{"compound": "cubic PtAg3", "space_group": "Pm-3m, cubic", "system": "Sc_{Ag} center, substituted fraction x = 1/24", "method": "GGA-PBEsol", "density of states within about 0.4 eV of the Fermi energy [states/eV per atom]": 0.288}
{"compound": "trigonal Nb2CuCS2", "space_group": "P3m1, trigonal", "system": "(11-20) slab, 6.6 Å thick layer", "method": "LDA", "density of states within about 0.2 eV of the Fermi energy [states/eV per atom]": 0.343}
{"compound": "dolomite-type SrMgC2O6", "system": "Si_{C} center, substituted fraction x = 1/8", "method": "GW (G₀W₀@PBEsol)", "calculated widest DOS gap near the Fermi level E_F [eV]": 7.278, "calculated energy of the lowest unoccupied state relative to the highest occupied state [eV]": 7.278}
{"compound": "trigonal Mg2CdHgSe4", "space_group": "P3m1, trigonal", "system": "(11-20) slab, 10.7 Å thick layer", "method": "LDA", "remark": "doubtful: it includes the strain energy of another functional's geometry", "surface formation energy [J m-2]": 0.47}
{"compound": "Hf2Mn3Ge", "space_group": "P63/mmc", "method": "r²SCAN", "remark": "doubtful", "formation energy [eV/atom]": -0.34}
{"compound": "tetragonal NaBeP", "space_group": "P4/nmm, tetragonal", "method": "r2SCAN+D4", "remark": "doubtful: it includes the strain energy of another functional's geometry", "formation energy [eV/atom]": -0.56}
{"compound": "Cs4Co2SeS3F2", "space_group": "Cm", "method": "GGA-PBEsol", "speed of sound (shear waves, polycrystal) [km/s]": 2.306, "θ_D from the mean sound velocity [K]": 274.1}
{"compound": "monoclinic SiS2", "space_group": "C2/c, monoclinic", "method": "PET-OMat-S+D3(BJ) (machine-learned potential)", "mean atomic volume [A^3/atom]": 23.8, "experiment": "SiS2 (I-42d): volume 21.34 Å³/atom (diffraction)"}
{"compound": "rhombohedral Ge3Si", "space_group": "R-3, rhombohedral", "system": "V_{Si}⁰ center, periodic cell with 64 atoms", "method": "r²SCAN", "density of states within about 0.4 eV of the Fermi energy [states/eV per atom]": 0.135}
{"compound": "orthorhombic VCr2", "space_group": "Cmcm, orthorhombic", "system": "(010) slab, 18.2 Å thick layer", "method": "r²SCAN", "average nearest-neighbor distance [angstrom]": 2.421, "geometric slab thickness excluding atomic radii [angstrom]": 16.28, "shortest interatomic distance [angstrom]": 2.336}
{"compound": "monoclinic LaCoB2", "space_group": "Cc, monoclinic", "method": "r²SCAN", "formation energy [eV/atom]": -0.21}
{"compound": "monoclinic K5H3F2", "space_group": "C2/m, monoclinic", "system": "(010) slab, 7.7 Å thick layer", "method": "LDA", "calculated electronic band gap [eV]": 2.58}
{"compound": "triclinic Cs2Hg3I8", "space_group": "P1, triclinic", "system": "Se_{I} center (site 4 of 5), substituted fraction x = 1/16", "method": "GGA-PBEsol", "cell parameter a [angstrom]": 7.179, "unit-cell edge length b [angstrom]": 7.665, "lattice parameter c [angstrom]": 11.61, "average distance from the impurity site to the 2 nearest atoms [angstrom]": 2.570, "change in average atomic volume [%]": -3.120}
{"compound": "tolbachite (CuCl2)", "space_group": "C2/m, monoclinic", "method": "rev-vdW-DF2", "average interlayer spacing [angstrom]": 5.669}
{"compound": "Zr4GaGe7", "space_group": "C2", "system": "Pb substituting for Ga, 1 in 4", "method": "GGA-PBEsol", "density of states within about 0.4 eV of the Fermi energy [states/eV per atom]": 0.239}
{"compound": "Mg2Cd3SSe4", "space_group": "R3m", "system": "(11-20) surface, 4.2 Å film", "method": "TASK", "EA [eV]": 2.50}
{"compound": "tetragonal MgSc2InN", "space_group": "P4/mmm, tetragonal", "system": "V_{In}⁰ center, periodic cell with 30 atoms", "method": "r2SCAN+D3(BJ)", "density of states within about 0.4 eV of the Fermi energy [states/eV per atom]": 0.355}
{"compound": "triclinic Cd4GaP7", "space_group": "P1, triclinic", "system": "two solute atoms far from each other", "method": "r²SCAN", "binding energy E_b of the defect pair (negative for attraction) [eV]": -0.294}
{"compound": "triclinic Pd3Ag7", "space_group": "P-1, triclinic", "system": "Cd_{Ag} center (site 3 of 4), substituted fraction x = 1/21", "method": "PET-OMat-S (machine-learned potential)", "substitutional energy [eV]": -0.59}
{"compound": "orthorhombic Ge3C2", "space_group": "Imm2, orthorhombic", "system": "(110) slab, 8.1 Å thick layer", "method": "r²SCAN", "EA [eV]": 4.60}
{"compound": "tetragonal SrHfIr2Al", "space_group": "I-4m2, tetragonal", "system": "(100) slab, 12.7 Å thick layer", "method": "HSE", "calculated electronic band gap [eV]": 0.00}
{"compound": "rhombohedral Ca4Mg3", "space_group": "R-3, rhombohedral", "method": "r²SCAN", "cell parameter a [angstrom]": 15.09, "lattice parameter c [angstrom]": 7.006, "density [g/cm^3]": 1.682, "average nearest-neighbor distance [angstrom]": 3.438, "shortest interatomic distance [angstrom]": 3.433}
{"compound": "cubic TaMoNiAl", "space_group": "F-43m, cubic", "system": "(110) slab, 6.5 Å thick layer", "method": "HISS", "workfunction [eV]": 4.58}
{"compound": "rhombohedral La2RuSi", "space_group": "R3m, rhombohedral", "system": "(11-20) slab, 8.4 Å thick layer", "method": "r²SCAN", "workfunction [eV]": 3.04}
{"compound": "triclinic KAgReBrCl5", "space_group": "P1, triclinic", "method": "GGA-PBEsol", "largest atomic spin magnetic moment [μ_B]": 2.090, "alloy formation enthalpy from the P312 parent compounds KAgReCl6 and KAgReBr6 [meV per atom]": -0.809}
{"compound": "CaIr2Sn2", "space_group": "P4/nmm", "system": "(110) surface, 4.4 Å film", "method": "r2SCAN+rVV10", "remark": "doubtful", "density of states within about 0.2 eV of the Fermi energy [states/eV per atom]": 0.426}
{"compound": "monoclinic Rb4K2AsP", "space_group": "C2/m, monoclinic", "method": "SG4", "mean atomic volume [A^3/atom]": 38.9}
{"compound": "tetragonal Mg2AuSn", "space_group": "P4/mmm, tetragonal", "system": "(110) slab, 6.9 Å thick layer", "method": "r²SCAN", "workfunction [eV]": 4.13}
{"compound": "rhombohedral CrS2", "space_group": "R3m, rhombohedral", "system": "Cl_{S} center (site 1 of 2), substituted fraction x = 1/32", "method": "r2SCAN-L", "remark": "doubtful", "calculated energy of the lowest unoccupied state relative to the highest occupied state [eV]": 0.000}
{"compound": "rock-salt NaCl", "space_group": "Fm-3m", "system": "(001) surface, 11.2 Å film", "method": "GGA-PBEsol", "calculated electronic band gap [eV]": 5.05, "experiment": "bulk NaCl (Fm-3m): band gap 8.5 eV"}
{"compound": "monoclinic In2PAs", "space_group": "Cm, monoclinic", "system": "(010) slab, 6.3 Å thick layer", "method": "r2SCAN+D3(BJ)-ATM", "remark": "doubtful: it includes the strain energy of another functional's geometry", "surface formation energy [J m-2]": 0.78}
{"compound": "monoclinic Ti4Nb3VN8", "space_group": "Cm, monoclinic", "system": "Zr_{Ti} center (site 3 of 4), substituted fraction x = 1/12", "method": "MS0", "remark": "doubtful: it includes the strain energy of another functional's geometry", "substitutional energy [eV]": 0.30}